rutile GeO₂, ε_biax = +2% in the (110) plane / PBEsol+SOC / calculated energy gap: 1.14 eV; vs observed: unstrained GeO2 (rutile, P42/mnm): band gap = 4.68 eV
AlClSe (space group #156) / rSCAN / calculated energy gap: 4.13 eV
FLi (space group #225) / mBJ / calculated energy gap: 12.75 eV; vs observed: band gap = 14.0 eV
Al₃Ru₄Ti (space group #123) / DFT-HSE06 / calculated energy gap: 0.00 eV
Ca₂CuO₃ (space group #71) / DFT-HSE06 / calculated energy gap: 0.00 eV; vs observed: band gap = 1.7 eV (electron spectroscopy)
AlAsInP (space group #156) / DFT (LDA) / calculated energy gap: 0.91 eV
AgSbSe₂ (space group #62) / DD-r²SCANH / calculated energy gap: 1.43 eV; vs observed: AgSbSe2 (Fm-3m): band gap = 0.58 eV (298 K)
GaAl2Sb3 (space group Immm) / DFT-r2SCAN / calculated energy gap: 0.00 eV
AlIrRhTa (space group #47) / vdW-DF-cx / calculated energy gap: 0.00 eV
AgSnY (space group #187) / WC / calculated energy gap: 0.00 eV
MgSe₃TeZn₃ (space group #38) / rMS-RPBEl / calculated energy gap: 1.48 eV
Ca4BiTe2Br (space group I4/mmm), at 2 GPa / DFT-r2SCAN / calculated energy gap: 1.28 eV
As₂Ga₃InSb₂ (space group #160), ε_biax = -3% in the (11-20) plane / DFT-PBEsol / calculated energy gap: 0.00 eV
Al₃Cu (space group #11) / DFT-HSE06 / calculated energy gap: 0.00 eV
Al₂AsGaP₂ (space group #44) / DFT-HSE06 / calculated energy gap: 2.14 eV
BrCl₅Cs₂Ru (space group #107) / HSE12s (remark: doubtful: the run may have ended in a false, metastable or unconverged electronic or spin state) / calculated energy gap: 0.00 eV